With DFT (LDA), we obtain for FeB-type titanium monosilicide (+1.5% [010]/[001] shear strain) an electronic density of states near the Fermi level (within about 0.2 eV) of 0.319 states/eV per atom.
With optPBE-vdW, we obtain for Nb4GaC2P (space group P-6m2) (P = 4.5 GPa) an electronic density of states near the Fermi level (within about 0.2 eV) of 0.382 states/eV per atom.
Calculations on TiCo3Ni2 (space group Amm2) with DFT-PBEsol yield an electronic density of states near the Fermi level (within about 0.2 eV) of 1.159 states/eV per atom, a near-EF spin polarization of -43.50 % and a largest local magnetic moment (spin contribution) of 1.306 μB.
Calculations on Fe3Sn (space group P6_3/mmc) with DFT-r2SCAN yield an electronic density of states near the Fermi level (within about 0.2 eV) of 0.528 states/eV per atom, a near-EF spin polarization of -30.42 % and a largest local magnetic moment (spin contribution) of 2.610 μB. In the lab, Fe3Sn (P63/mmc) shows an ordered moment of 2.27 μB (single crystal, for Fe, 2 K, SQUID saturation magnetisation per Fe).